{"formula": "SbS2", "sg": "C2/m", "xc": "DFT-HSE06", "optical dielectric constant": 10.0, "refractive index": 3.16, "birefringence magnitude": 0.908, "R (below Eg)": 0.270, "high-frequency polarizability α∞ [Å³ per formula unit]": 12.9}
{"formula": "LiBiPd2O4", "sg": "P4/nmm, #129", "xc": "DFT-r2SCAN", "vibrational contribution to the free energy at 50 K [meV per atom]": 64, "vibrational contribution to the free energy at 100 K [meV per atom]": 62, "vibrational contribution to the free energy at 200 K [meV per atom]": 52, "vibrational contribution to the free energy at 298 K [meV per atom]": 34, "vibrational contribution to the free energy at 600 K [meV per atom]": -56, "vibrational contribution to the free energy at 1000 K [meV per atom]": -231}
{"formula": "SrAgScTe3", "sg": "P21/m, #11", "case": "p-type conduction", "xc": "r²SCAN with spin–orbit coupling", "remark": "The undoped crystal's own electrons and holes change the coefficient by 10 μV/K or more up to 10¹⁸ per cm³ at 600 K and up to 10¹⁹ at 900 K, and the second set's often at heavier doping and lower temperature too. Those values hang on the gap, and on giving electrons and holes the same relaxation time. r2SCAN usually makes a gap too narrow. HSE06 gives these bands a gap of 0.81 eV", "peak thermoelectric power factor per relaxation time at 300 K [×10¹⁰ W/(m K² s)]": 3.4, "peak thermoelectric power factor per relaxation time at 600 K [×10¹⁰ W/(m K² s)]": 11, "peak thermoelectric power factor per relaxation time at 900 K [×10¹⁰ W/(m K² s)]": 20}
{"formula": "MgCd4O5", "sg": "I-4, #82", "case": "electrons in the conduction band", "xc": "r²SCAN with spin–orbit coupling", "remark": "The undoped crystal's own electrons and holes change the coefficient by 10 μV/K or more up to 10¹⁸ per cm³ at 900 K, and the second set's often at heavier doping and lower temperature too. Those values hang on the gap, and on giving electrons and holes the same relaxation time. r2SCAN usually makes a gap too narrow. HSE06 gives these bands a gap of 1.62 eV", "S at carrier concentration 1e+18 cm⁻³ and T = 600 K [μV K⁻¹]": -353, "S at carrier concentration 1e+19 cm⁻³ and T = 600 K [μV K⁻¹]": -173, "S at carrier concentration 1e+20 cm⁻³ and T = 600 K [μV K⁻¹]": -60}
{"formula": "SrY2Si3O10", "sg": "P-1, #2", "xc": "DFT-HSE06", "optical dielectric constant": 2.94, "refractive index": 1.71, "birefringence magnitude": 0.022, "R (below Eg)": 0.069, "high-frequency polarizability α∞ [Å³ per formula unit]": 19.3}
{"formula": "AuF4", "sg": "Fdd2, #43", "case": "at 300 K", "xc": "DFT-r2SCAN", "intragranular κ_lat along the a axis (grain size 100 nm) [W m-1 K-1]": 1.1, "b-axis lattice thermal conductivity of a single 100 nm grain [W m-1 K-1]": 1.3, "c-axis κph within one 100 nm crystallite [W m-1 K-1]": 0.77}
{"formula": "Bi3(TeO6)(BO3)", "sg": "P63, #173", "case": "p-type conduction", "xc": "HSE06 with spin–orbit coupling", "S at carrier concentration 1e+18 cm⁻³ and T = 900 K [μV K⁻¹]": 754, "S at carrier concentration 1e+19 cm⁻³ and T = 900 K [μV K⁻¹]": 555, "S at carrier concentration 1e+20 cm⁻³ and T = 900 K [μV K⁻¹]": 359, "S at carrier concentration 1e+21 cm⁻³ and T = 900 K [μV K⁻¹]": 174}
{"formula": "Li3CuO3", "sg": "P42/mnm", "xc": "DFT-HSE06", "optical dielectric constant": 3.86, "refractive index": 1.96, "birefringence magnitude": 0.482, "R (below Eg)": 0.106, "high-frequency polarizability α∞ [Å³ per formula unit]": 7.78}
{"formula": "orthorhombic Ta3N5", "xc": "r²SCAN with spin–orbit coupling", "intrinsic carrier concentration at 900 K [cm^-3]": 5.3e+15}
{"formula": "Ag2B2Se3S", "sg": "C2", "case": "at 300 K", "xc": "DFT-r2SCAN", "phonon thermal conductivity [W m-1 K-1]": 0.93, "lattice contribution to thermal conductivity in the isotopically pure limit [W m-1 K-1]": 0.96, "κph with boundary scattering for 100 nm grains [W m-1 K-1]": 0.87, "phonon thermal diffusivity [mm²/s]": 0.48, "isochoric heat capacity Cv [MJ/(m³ K)]": 1.94, "heat-capacity-weighted anharmonic linewidth-to-frequency ratio in percent": 4.6}
{"formula": "Ag2PdF6", "sg": "P42/mnm, #136", "xc": "DFT-r2SCAN", "remark": "has imaginary modes; without LO-TO splitting", "maximum zone-center phonon frequency (no LO-TO splitting) [cm⁻¹]": 549}
{"formula": "Hg2GeSe4", "sg": "I-4", "xc": "HSE06 with spin–orbit coupling", "intrinsic carrier concentration at 600 K [cm^-3]": 2e+14, "intrinsic carrier concentration at 900 K [cm^-3]": 1.9e+16}
{"formula": "RbMnZrF7", "sg": "Cmcm, #63", "xc": "r²SCAN+U and HSE06", "remark": "has imaginary modes", "optical dielectric constant": 2.20, "ionic dielectric constant ε_ion": 6.14, "refractive index": 1.48, "birefringence magnitude": 0.011, "R (below Eg)": 0.038, "high-frequency polarizability α∞ [Å³ per formula unit]": 10.4}
{"formula": "rock-salt CaSe", "sg": "Fm-3m", "xc": "r²SCAN+rVV10", "vibrational contribution to the free energy at 50 K [meV per atom]": 28, "vibrational contribution to the free energy at 100 K [meV per atom]": 25, "vibrational contribution to the free energy at 200 K [meV per atom]": 5, "vibrational contribution to the free energy at 298 K [meV per atom]": -25, "vibrational contribution to the free energy at 600 K [meV per atom]": -162, "vibrational contribution to the free energy at 1000 K [meV per atom]": -403}
{"formula": "Cu2SO4", "sg": "Fddd", "xc": "r²SCAN+rVV10", "√⟨u²⟩ per Cartesian component for Cu at 0 K [angstrom]": 0.053, "√⟨u²⟩ per Cartesian component for S at 0 K [angstrom]": 0.043, "√⟨u²⟩ per Cartesian component for O at 0 K [angstrom]": 0.065}
{"formula": "ZnScRhO4", "sg": "Imma", "case": "at 600 K", "xc": "DFT-r2SCAN", "median heat-carrier MFP [nm]": 57, "median speed of heat-carrying phonons [km s⁻¹]": 3.1, "τ_median of heat-conducting phonons [ps]": 15}
{"formula": "LuAlO3", "sg": "I4/mcm, #140", "case": "p-type conduction", "xc": "HSE06 with spin–orbit coupling", "peak thermoelectric power factor per relaxation time at 300 K [×10¹⁰ W/(m K² s)]": 38, "peak thermoelectric power factor per relaxation time at 600 K [×10¹⁰ W/(m K² s)]": 70, "peak thermoelectric power factor per relaxation time at 900 K [×10¹⁰ W/(m K² s)]": 83}
{"formula": "BiO(NO3)", "sg": "Aem2, #39", "xc": "r²SCAN+rVV10", "atomic volume [Å³/atom]": 13.1}
{"formula": "BiGa3(BO3)4", "sg": "R32, #155", "xc": "DFT-r2SCAN", "frequency of the highest phonon mode [cm⁻¹]": 1428, "highest Γ-point LO phonon wavenumber [cm⁻¹]": 1428, "arithmetic mean of the phonon frequencies [cm⁻¹]": 531, "equivalent Debye temperature for the first phonon frequency moment [K]": 1018, "max. phononic bandgap width [cm⁻¹]": 188, "zero-point energy [meV per atom]": 98.7}
{"formula": "BaV2SiO8", "sg": "P-3, #147", "case": "at 300 K", "xc": "DFT-r2SCAN", "lattice thermal conductivity along the a axis [W m-1 K-1]": 3.4, "κph ∥ b [W m-1 K-1]": 3.4, "lattice thermal conductivity along [001] [W m-1 K-1]": 2.0}
{"formula": "Ni3Sn4", "sg": "R-3m, #166", "xc": "PBEsol with spin–orbit coupling", "temperature coefficient of resistivity at 300 K [% per K]": 0.36, "specific electrical resistance at 77 K [uOhm cm]": 1.2, "300 K resistivity of a 8 nm line along the most conductive of the three axes [uOhm cm]": 16, "current-weighted electron mean free path at 300 K [nm]": 16, "Drude relaxation time at 300 K [fs]": 19, "Wiedemann–Franz estimate of κe at T = 300 K [W m-1 K-1]": 100}
{"formula": "HfZr2Ni3PdAs4", "sg": "Pm", "xc": "r²SCAN with spin–orbit coupling", "remark": "The undoped crystal's own electrons and holes change the coefficient by 10 μV/K or more up to 10²¹ per cm³ at 300 K, up to 10²¹ at 600 K and up to 10²¹ at 900 K, and the second set's often at heavier doping and lower temperature too. Those values, of which some even have their sign reversed, hang on the overlap, and on giving electrons and holes the same relaxation time. r2SCAN can close a real gap. HSE06 gives these bands no gap", "undoped Seebeck coefficient at 300 K [μV K⁻¹]": -1, "undoped Seebeck coefficient at 600 K [μV K⁻¹]": -9, "undoped Seebeck coefficient at 900 K [μV K⁻¹]": -16}
{"formula": "YP5", "sg": "P21/m, #11", "xc": "DFT-r2SCAN", "electron Fröhlich coupling constant": 0.213, "electron polaron stabilization energy [meV]": 5.9, "electron polaron mass [m₀]": 0.51, "αh": 0.245, "stabilisation energy of the hole polaron [meV]": 6.7, "hole-polaron mass m_pol [m₀]": 0.72}
{"formula": "PtTe", "sg": "R-3m, #166", "xc": "r²SCAN+rVV10", "mean Pt on-site force constant [N/m]": 187, "mean Te on-site force constant [N/m]": 136}
{"formula": "Ba2Bi2O7", "sg": "Imma, #74", "case": "electrons in the conduction band", "xc": "HSE06 with spin–orbit coupling", "S at carrier concentration 1e+18 cm⁻³ and T = 900 K [μV K⁻¹]": -497, "S at carrier concentration 1e+19 cm⁻³ and T = 900 K [μV K⁻¹]": -302, "S at carrier concentration 1e+20 cm⁻³ and T = 900 K [μV K⁻¹]": -129}
{"formula": "Mn(CO3)2", "sg": "P21/c, #14", "case": "at 300 K", "xc": "r²SCAN+U", "lattice thermal conductivity along the a axis [W m-1 K-1]": 14, "κph ∥ b [W m-1 K-1]": 4.4, "lattice thermal conductivity along [001] [W m-1 K-1]": 10}
{"formula": "Cs2LiScCl6", "sg": "R-3m, #166", "xc": "r²SCAN+rVV10", "atomic volume [Å³/atom]": 26.9, "experiment": "volume 27.66 Å³/atom (diffraction)"}
{"formula": "ErAgS2", "sg": "I41md", "xc": "DFT-r2SCAN", "remark": "has imaginary modes", "minimum phonon frequency (negative if imaginary) [cm⁻¹]": -70, "frequency of the highest phonon mode [cm⁻¹]": 344, "highest Γ-point LO phonon wavenumber [cm⁻¹]": 325}
{"formula": "BaMn(AsO4)2", "sg": "C2/m, #12", "xc": "DFT-HSE06", "optical dielectric constant": 3.66, "refractive index": 1.91, "birefringence magnitude": 0.115, "R (below Eg)": 0.098, "high-frequency polarizability α∞ [Å³ per formula unit]": 18.8}
{"formula": "MnAsS4", "sg": "C2/m", "case": "at 300 K", "xc": "r²SCAN+rVV10", "third-order anharmonic force in classically sampled thermal configurations as a percent of the harmonic force": 16, "four-phonon scattering as a percentage of all scattering of heat-carrying phonons": 5, "percentage of lattice thermal conductivity from wave-like tunnelling": 1}
{"formula": "KScF4", "sg": "C2/m, #12", "case": "p-type conduction", "xc": "HSE06 with spin–orbit coupling", "remark": "The holes are so heavy that they may hop rather than move in bands, which the calculation assumes", "S at carrier concentration 1e+18 cm⁻³ and T = 300 K [μV K⁻¹]": 812, "S at carrier concentration 1e+19 cm⁻³ and T = 300 K [μV K⁻¹]": 614, "S at carrier concentration 1e+20 cm⁻³ and T = 300 K [μV K⁻¹]": 415, "S at carrier concentration 1e+21 cm⁻³ and T = 300 K [μV K⁻¹]": 215}
{"formula": "Na2ZnV2O7", "sg": "P-421m, #113", "xc": "DFT-HSE06", "optical dielectric constant": 2.92, "refractive index": 1.71, "birefringence magnitude": 0.127, "R (below Eg)": 0.068, "high-frequency polarizability α∞ [Å³ per formula unit]": 16.0}